| formula | symmetry | functional | result | measured |
|---|---|---|---|---|
| CCa<sub>2</sub>Co<sub>2</sub>Si | Immm | DFT (r2SCAN) | electrons per atom (filled shells, Co 3d) 8.0; band centre from the Fermi level (filled shells, Co 3d) -1.81 eV; electrons per atom (filled shells, Si 3p) 3.4; band centre from the Fermi level (filled shells, Si 3p) -2.99 eV; electrons per atom (filled shells, C 2p) 3.6; band centre from the Fermi level (filled shells, C 2p) -3.36 eV | - |
| Cs2PbBr3F | Immm | r2SCAN with spin–orbit coupling | valence spin splitting 0.00 meV; valence spin splitting coefficient α 0.00 eV Å; conduction spin splitting 0.00 meV; conduction spin splitting coefficient α 0.00 eV Å | - |
| In<sub>5</sub>La<sub>2</sub>Pt<sub>4</sub> | Fmmm | DFT (r2SCAN) | shear modulus 33.2 GPa; Young's modulus 90.1 GPa; Poisson ratio 0.36; density 10.8 g/cm³; hydrostatic bulk modulus 101 GPa; universal anisotropy index 0.67 | - |
| Al<sub>6</sub>FeNi<sub>5</sub> | Cmmm | DFT (r2SCAN) | states at the Fermi level 0.36 per eV per atom | - |
| La<sub>4</sub>Si<sub>3</sub>Sn | Cm | DFT (r2SCAN) | log moment slope with log volume 2.83; hydrostatic bulk modulus 63.5 GPa | - |
| Li<sub>3</sub>Pb<sub>2</sub>Se<sub>6</sub>U | C2/m | r2SCAN+rVV10 | nearest neighbours (Li–Se) 2.72 Å; nearest neighbours (U–Se) 2.75 Å; nearest neighbours (Pb–Se) 3.02 Å | - |
| Bi<sub>2</sub>K<sub>3</sub>LaO<sub>6</sub> | P-3m1 | DFT (r2SCAN) | electron mass (in the ab plane) 0.83 m_e; electron mass (along c) 1.6 m_e | - |
| MgTi<sub>2</sub> | Cmcm | DFT (r2SCAN) | volume 18.8 Å³ per atom | - |
| Pa2Co6C | Fm-3m | hybrid DFT (HSE06) | calculated band gap 0.00 eV | - |
| LiFe3Cl8 | C2/m | r2SCAN+U+rVV10 | energy above hull 0.0 meV/atom; density 2.98 g/cm³ | - |
| Ag<sub>3</sub>Ba<sub>2</sub>Bi<sub>4</sub>Mg | P-4m2 | r2SCAN+rVV10 | permittivity at 633 nm (ε1) 10; permittivity at 633 nm (ε2) 17 | - |
| B<sub>2</sub>Co<sub>2</sub>Ho | I4/mmm | DFT (r2SCAN) | volume 11.5 Å³ per atom | - |
| C<sub>9</sub>H<sub>9</sub>CrNO<sub>7</sub> | Cc | r2SCAN+rVV10 | electrons per atom (filled shells, N 2p) 4.0; band centre from the valence band top (filled shells, N 2p) -5.76 eV; electrons per atom (filled shells, H 1s) 0.6; band centre from the valence band top (filled shells, H 1s) -5.71 eV; electrons per atom (filled shells, Cr 3d) 5.4; band centre from the valence band top (filled shells, Cr 3d) -1.62 eV | - |
| S<sub>3</sub>Sc<sub>2</sub>Zr | P6<sub>3</sub>/mmc | DFT (r2SCAN) | states at the Fermi level 0.38 per eV per atom | - |
| CoLa<sub>6</sub>Te<sub>2</sub> | P-62m | r2SCAN+rVV10 | mean Bader charge (La) 0.77 e; mean Bader charge (Co) -1.63 e; mean Bader charge (Te) -1.51 e | - |
| Na<sub>5</sub>NpO<sub>4</sub> | C2/m | DFT (r2SCAN) | distance to the next valence band of its spin 0.00 eV | - |
| NiO<sub>11</sub>P<sub>4</sub> | P-1 | r2SCAN+U | volume 12.2 Å³ per atom | volume = 12.17 Å³/atom (diffraction) |
| Au<sub>4</sub>La<sub>3</sub>Zn<sub>2</sub> | Amm2 | DFT (r2SCAN) | elastic constant (C11) 101 GPa; elastic constant (C12) 73.4 GPa; elastic constant (C13) 68.5 GPa; elastic constant (C22) 109 GPa; elastic constant (C23) 63.0 GPa; elastic constant (C33) 94.7 GPa | - |
| Br<sub>6</sub>Cs<sub>4</sub>Ge | R-3c | r2SCAN+rVV10 | electrons per atom (filled shells, Cs 5p) 6.0; band centre from the valence band top (filled shells, Cs 5p) -7.25 eV; electrons per atom (filled shells, Ge 4s) 1.9; band centre from the valence band top (filled shells, Ge 4s) -5.90 eV; electrons per atom (filled shells, Ge 4p) 1.6; electrons per atom (filled shells, Br 4p) 5.6 | - |
| B<sub>2</sub>RuY | Pnma | DFT (r2SCAN) | mean Bader charge (Y) 1.67 e; mean Bader charge (Ru) -0.43 e; mean Bader charge (B) -0.62 e | - |
| Mn<sub>2</sub>O<sub>5</sub>Sm mullite | - | r2SCAN+U | nearest neighbours (Mn–O) 1.87 Å; nearest neighbours (Sm–O) 2.36 Å | - |
| Ge<sub>2</sub>LaMg | Pnma | DFT (r2SCAN) | field gradient Vzz (La) -6.66 ×10²¹ V/m²; field gradient's asymmetry (La) 0.37; quadrupole coupling size (La) 33.2 MHz; highest NQR line (La) 7.01 MHz; field gradient Vzz (Mg) -0.51 ×10²¹ V/m²; field gradient's asymmetry (Mg) 0.57 | - |
| AlIn<sub>4</sub>Mg<sub>2</sub>Sr | R-3m | DFT (r2SCAN) | field gradient Vzz (Sr) -1.35 ×10²¹ V/m²; field gradient's asymmetry (Sr) 0.00; quadrupole coupling size (Sr) 9.93 MHz; highest NQR line (Sr) 1.66 MHz; field gradient Vzz (Mg) 0.48 ×10²¹ V/m²; field gradient's asymmetry (Mg) 0.00 | - |
| Fe<sub>2</sub>O<sub>11</sub>V<sub>3</sub>Zn | P-1 | r2SCAN+U | elastic constant (C44) 34.1 GPa; elastic constant (C55) 26.6 GPa; elastic constant (C66) 42.2 GPa; elastic constant (C14) -2.0 GPa; elastic constant (C15) 7.5 GPa; elastic constant (C16) -5.1 GPa | - |